According to PET-OMat-S+D3(BJ) (machine-learned potential), Sn4GeS5Se5 (P3m1, #156) (-2% strain applied along the [11-20] axis) has a strain energy Es of 2.829 meV/atom and a uniaxial tensile stress (negative in compression) of -1.912 GPa.

According to GGA-PBEsol, tin carbide (SnC) (P63mc, #186) (at p = 8 GPa) has a (V − V0)/V0 of -5.094 %.

According to GGA-PBE, a sheet of SnCuO2 (-1.2% uniaxial strain in its plane, at right angles to a shortest lattice vector) (remark: doubtful) has a workfunction of 5.07 eV.

At the PBE+D3(BJ) level, molybdenum nitride (MoN) (P63/mmc, #194) shows a volume per atom of 9.9 A^3/atom. As measured, MoN (P63mc) has a volume of 10.01 Å³/atom (diffraction).